crystal & symmetry & theory & formation energy per atom [eV atom⁻¹] & experimental value \\
\hline
monoclinic LuAcCl6 & C2, No. 5 & r²SCAN+rVV10 & -2.7 & - \\
monoclinic NaRhI4 & P2/c, No. 13 & r²SCAN+rVV10 & -0.6 & - \\
Ca2LuRuO6 & P21/c & r²SCAN & -2.7 & - \\
monoclinic EuCr2O4 & P21/m, No. 11 & r²SCAN+U & -2.6 & - \\
GeCl4 & P21/c & r²SCAN+rVV10 & -1.2 & - \\
monoclinic NaAcO2 & C2/c, No. 15 & r²SCAN & -2.8 & - \\
Ni3Cd2S2 & R-3m & r²SCAN & -0.4 & - \\
tetragonal Si(CN2)2 & P-4n2, No. 118 & r²SCAN & -0.2 & - \\
rhombohedral NiMn(CN)2 & R-3m, No. 166 & r²SCAN & 0.2 & - \\
hexagonal PuH3 & P63/mmc, No. 194 & r²SCAN & -0.6 & PuH3 (phase not stated): formation enthalpy -33 kcal/mol (298 K) \\
tetragonal LaOF & P4/nmm, No. 129 & HSE06 & -3.9 & LaOF (R-3m): formation enthalpy -1211 kJ/mol (powder, 298 K, oxide melt drop solution calorimetry) \\
orthorhombic BaTiO3 & - & r²SCANh & -3.4 & BaTiO3 (P4mm): formation enthalpy -1659.8 kJ/mol (298 K) \\
monoclinic CaAl2O4 & P2/c, No. 13 & r²SCAN & -3.3 & CaAl2O4 (P21/c): formation enthalpy -2326.3 kJ/mol (298.15 K) \\
monoclinic BaH2BO3(OH) & P21, No. 4 & r²SCAN+rVV10 & -2.1 & - \\
orthorhombic CaCoTc2O6 & Pmc21, No. 26 & r²SCAN+U & -2.0 & - \\
rhombohedral Li3Y2P3 & R-3m, No. 166 & r²SCAN & -1.3 & - \\